Ti₂PbSrO₆ (P4/mmm, No. 123) (-1% (001) biaxial strain) was studied in GGA-PBE, where its calculated minimum direct band gap equals 2.041 eV.

Within HSE, TlSe-type GaInSe₂ (I4/mcm, No. 140) (biaxially strained by +1.5% in the (110) plane, cell otherwise fixed) is found to have a calculated minimum direct band gap of 0.430 eV.

Zn₂HgCd₃Te₆ (P3m1, No. 156) (under 4.5 GPa pressure) was studied in HSE06@PBE, where its calculated minimum direct band gap equals 1.275 eV.

AlIn₂ScO₆ (R3, No. 146) was studied in r²SCAN, where its calculated minimum direct band gap equals 3.369 eV.

Pb₂SSe (R3m, No. 160) was studied in HSE, where its calculated minimum direct band gap equals 1.965 eV. In the lab, PbS0.5Se0.5 (alloy, Fm-3m) shows a band gap of 0.33 eV (300 K).

Within HSE, ZrAl₂BaO₆ (P4/mmm, No. 123) is found to have a calculated minimum direct band gap of 3.490 eV.

LiNa₃S₄ (P6̄m2, No. 187) (under uniaxial strain of -3% in the [0001] direction) was studied in GGA-PBE, where its calculated minimum direct band gap equals 1.222 eV.

TiSiO₄ (Cmmm, No. 65) was studied in BLYP, where its calculated minimum direct band gap equals 1.062 eV.

MgCdTe2 (P3m1) (+4.5% shear strain between [1-100] and [0001]) was studied in HSE06@PBE, where its calculated minimum direct band gap equals 1.909 eV.

rock-salt LiBr (Fm-3m) (at 10 GPa) was studied in GW (G0W0 from PBE), where its calculated minimum direct band gap equals 8.255 eV. In the lab, LiBr (NaCl structure, Fm-3m) at ambient pressure shows a band gap of 7.6 eV.

Within HSE06@PBE, Hf₂ZrBa₃O₉ (P4/mmm, No. 123) (under uniaxial strain of -3% in the [001] direction) is found to have a calculated minimum direct band gap of 5.254 eV.

Within HSE06@PBE, Cd₃MgTe₄ (Cm, No. 8) (+2.4% (010) biaxial strain) is found to have a calculated minimum direct band gap of 1.631 eV.

Within HSE, SiGeO4 (Cmmm) is found to have a calculated minimum direct band gap of 4.702 eV.

Within HSE03, α-CdSO₄ is found to have a calculated minimum direct band gap of 5.289 eV.

Within HSE, MgH₄O₂Cl₂ (C2/m, No. 12) is found to have a calculated minimum direct band gap of 6.908 eV.

Within r2SCAN+rVV10+SOC, BiSbTe3 (R3m) (-1.5% biaxial strain in the (0001) plane) (remark: doubtful: the gap is so narrow that the bands may be crossed or inverted) is found to have a calculated minimum direct band gap of 0.025 eV.

Within HSE, TiPI (P3m1, No. 156) (under 1 GPa pressure) is found to have a calculated minimum direct band gap of 1.546 eV.

α-MgCl₂ (R3̄m, No. 166) (+2.4% (0001) biaxial strain) was studied in GW (G0W0 from PBE), where its calculated minimum direct band gap equals 7.789 eV. In experiments on unstrained MgCl2 (R-3m), the band gap is 9.2 eV.

Within HSE06@PBE, t-HfO₂ (+0.75% (001) biaxial strain) is found to have a calculated minimum direct band gap of 6.526 eV. As measured, unstrained HfO2 (monoclinic, P21/c) has a smallest direct gap of 5.61 eV (powder, 300 K, diffuse reflectance).

Within PBE0@PBE, GaInN₂ (Pmn2₁, No. 31) (biaxially strained by +2% in the (001) plane, cell otherwise fixed) is found to have a calculated minimum direct band gap of 1.748 eV. Measurements on In0.5Ga0.5N (alloy, wurtzite, P63mc) find a band gap of 1.75 eV (film, 295 K, optical absorption).

1T-SnS₂ (+1% (0001) biaxial strain) was studied in HSE06@PBE, where its calculated minimum direct band gap equals 2.258 eV. Experimentally, unstrained SnS2 (CdI2 type, P-3m1) has a smallest direct gap of 2.88 eV (single crystal, forbidden direct transitions, optical absorption).

Within r²SCAN, Al₂SeS (Pmn2₁, No. 31) (under uniaxial strain of +0.8% in the [100] direction) is found to have a calculated minimum direct band gap of 2.047 eV.

Al₂BiScO₆ (P3̄m1, No. 164) was studied in r²SCAN, where its calculated minimum direct band gap equals 2.941 eV.

normal spinel SnMg₂O₄ (Fd3̄m, No. 227) was studied in GGA-PBE, where its calculated minimum direct band gap equals 1.938 eV.

GeSi₅N₈ (Pm, No. 6) (+0.75% (001) biaxial strain) was studied in HSE06@PBE, where its calculated minimum direct band gap equals 5.549 eV.

Al₂GaN₃ (P3m1, No. 156) was studied in GW (G0W0 from PBEsol), where its calculated minimum direct band gap equals 4.375 eV. As measured, Al2GaN3 (alloy, P63mc) has a band gap of 4.87 eV (film, optical transmittance and reflectance).

Within HSE, cubic spinel In₂ZnS₄ is found to have a calculated minimum direct band gap of 2.608 eV. Experiment gives In2ZnS4 (hexagonal, P63mc) a band gap of 2.5 eV (powder, 300 K, UV-Vis diffuse reflectance).

InAlO3 (R32) (+2% biaxial strain in the (10-10) plane, other dimensions held) was studied in HSE06@PBE, where its calculated minimum direct band gap equals 4.186 eV.

An ultrathin sheet of Bi₂Sb₄Te₉ (ε_biax = +2% in plane) was studied in HSE06@PBE, where its calculated minimum direct band gap equals 1.212 eV.

hexagonal ZnTe (P6₃mc, No. 186) was studied in HSE06@PBE, where its calculated minimum direct band gap equals 2.253 eV. Experiment gives ZnTe (P63mc) a band gap of 2.3 eV (nanostructure, micro-photoluminescence of single nanowires at room temperature).

Within HSE06@PBE, NbTaNa₂O₆ (R3, No. 146) is found to have a calculated minimum direct band gap of 4.704 eV.

open-framework Si (Si24) (Cmcm, No. 63) was studied in r²SCAN, where its calculated minimum direct band gap equals 0.797 eV. When it is measured, the smallest direct gap is 1.39 eV (powder, optical absorption edge).